Simulation summary

When orthorhombic NbMo3S8 in Imm2 (under biaxial strain of +0.8% in the (010) plane) is calculated with PBE+D3(BJ), the lattice parameter a is 3.217 Å, the cell length b is 23.80 Å, the lattice parameter c is 5.575 Å, the crystallographic density D_x is 4.957 g/cm³, the mean nearest-neighbor separation is 2.414 Å and the min. Nb–1NN distance is 2.440 Å.
When KScTi2O6 in I-42m (at 3 GPa) is calculated with GGA-PBEsol, the lattice parameter a is 5.254 Å, the lattice parameter c is 7.775 Å, the crystallographic density D_x is 4.267 g/cm³, the mean nearest-neighbor separation is 2.031 Å, the min. O–1NN distance is 1.944 Å and the longest O bond length in the first coordination shell is 2.125 Å.
When rhombohedral ordered PbTe0.5S0.5 in R-3m (under biaxial strain of +1.5% in the (0001) plane) is calculated with GGA-PBE, the lattice parameter a is 4.505 Å, the lattice parameter c is 21.42 Å, the crystallographic density D_x is 7.596 g/cm³, the mean nearest-neighbor separation is 3.106 Å, the min. S–1NN distance is 3.054 Å and the longest S bond length in the first coordination shell is 3.054 Å.
We ran GGA-PBE on monoclinic Cr2F5 in C2/c (under uniaxial strain of -2.25% in the [010] direction) and found that its lattice parameter a is 8.082 Å, its cell length b is 7.348 Å, its lattice parameter c is 7.228 Å, its crystallographic density D_x is 3.613 g/cm³, its mean nearest-neighbor separation is 1.933 Å and its min. Cr–1NN distance is 1.908 Å. Experiment gives Cr2F5 (C2/c) a = 7.753, b = 7.523, c = 7.448 Å (2 K, neutron powder diffraction, on the paper's own axes).
We ran GGA-PBEsol on BaCaCr2O6 in P4/mmm (-2% biaxial strain in the (001) plane) (remark: not the ground state) and found that its lattice parameter a is 3.752 Å, its lattice parameter c is 7.745 Å, its crystallographic density D_x is 5.748 g/cm³, its mean nearest-neighbor separation is 2.041 Å, its min. Ca–1NN distance is 2.624 Å and its longest Ca bond length in the first coordination shell is 2.653 Å.
When A15 V3Si is calculated with GGA-PBE, the lattice parameter a is 4.702 Å, the crystallographic density D_x is 5.778 g/cm³, the mean nearest-neighbor separation is 2.421 Å, the min. V–1NN distance is 2.351 Å and the longest V bond length in the first coordination shell is 2.880 Å. Experimentally, it has a = 4.725 Å (Cr3Si type, alloy containing 0.29 at.% B) and a density of 5.7 g/cm³ (A15).
When tetragonal YbPd2Pb2 in I4/mmm (4.5 GPa) is calculated with GGA-PBEsol, the lattice parameter a is 4.835 Å, the lattice parameter c is 9.805 Å, the crystallographic density D_x is 11.59 g/cm³, the mean nearest-neighbor separation is 2.796 Å, the min. Pb–1NN distance is 2.634 Å and the longest Pb bond length in the first coordination shell is 2.812 Å.
We ran rev-vdW-DF2 on orthorhombic MnTiO2Br2 in Pmm2 (under uniaxial strain of +2% in the [100] direction) and found that its lattice parameter a is 3.512 Å, its cell length b is 3.769 Å, its lattice parameter c is 8.534 Å, its crystallographic density D_x is 4.332 g/cm³, its mean nearest-neighbor separation is 2.179 Å and its min. Br–1NN distance is 2.513 Å.
When trigonal Rb4GaVF12 in P-3m1 is calculated with GGA-PBEsol, the lattice parameter a is 5.913 Å, the lattice parameter c is 10.19 Å, the crystallographic density D_x is 3.717 g/cm³ and the mean nearest-neighbor separation is 2.048 Å.
We ran GGA-PBEsol on monoclinic GaAl5N3P3 in Cm (under biaxial strain of -0.5% in the (001) plane) and found that its lattice parameter a is 12.49 Å, its cell length b is 3.461 Å, its lattice parameter c is 8.547 Å, its crystallographic density D_x is 3.193 g/cm³, its mean nearest-neighbor separation is 2.053 Å and its min. P–1NN distance is 2.232 Å.
We ran r²SCAN on orthorhombic WTiO4 in Pmn21 (8 GPa) and found that its lattice parameter a is 2.829 Å, its cell length b is 9.441 Å, its lattice parameter c is 4.735 Å, its crystallographic density D_x is 7.764 g/cm³, its mean nearest-neighbor separation is 1.927 Å and its min. O–1NN distance is 1.888 Å.
We ran GGA-PBE on ScInAlN3 in P3m1 and found that its lattice parameter a is 3.143 Å, its lattice parameter c is 15.44 Å, its crystallographic density D_x is 5.751 g/cm³, its mean nearest-neighbor separation is 2.191 Å, its min. In–1NN distance is 2.296 Å and its longest In bond length in the first coordination shell is 2.330 Å.
We ran PBE+D3(BJ) on t-Te (under uniaxial strain of -1.5% in the [11-20] direction) and found that its lattice parameter a is 4.294 Å, its lattice parameter c is 5.984 Å, its crystallographic density D_x is 6.716 g/cm³, its mean nearest-neighbor separation is 2.937 Å, its min. Te–1NN distance is 2.936 Å and its longest Te bond length in the first coordination shell is 2.940 Å. Experimentally, unstrained Te (P3121) has a = 4.457, c = 5.929 Å (diffraction). Experimentally, unstrained Te (hexagonal-rhombohedral, P3121) has a density of 6.24 g/cm³ (293 K).
When orthorhombic Pb2TiSnO6 in Pmm2 (under biaxial strain of +0.75% in the (100) plane) is calculated with GGA-PBE, the lattice parameter a is 4.011 Å, the cell length b is 8.063 Å, the lattice parameter c is 4.309 Å, the crystallographic density D_x is 8.066 g/cm³, the mean nearest-neighbor separation is 2.067 Å and the min. Sn–1NN distance is 2.030 Å.
We ran GGA-PBE on TaNbN2 in P-6m2 (P-6m2 order with 25% unlike pairs) and found that its lattice parameter a is 2.956 Å, its lattice parameter c is 5.783 Å, its crystallographic density D_x is 11.46 g/cm³ and its mean nearest-neighbor separation is 2.234 Å.
We ran GGA-PBEsol on hexagonal ScFeGe in P-62m and found that its lattice parameter a is 6.378 Å, its lattice parameter c is 3.898 Å, its crystallographic density D_x is 6.290 g/cm³ and its mean nearest-neighbor separation is 2.542 Å. Measurements on it find a = 6.541, c = 3.89 Å (hexagonal Fe2P-type, single crystal, powder X-ray diffraction).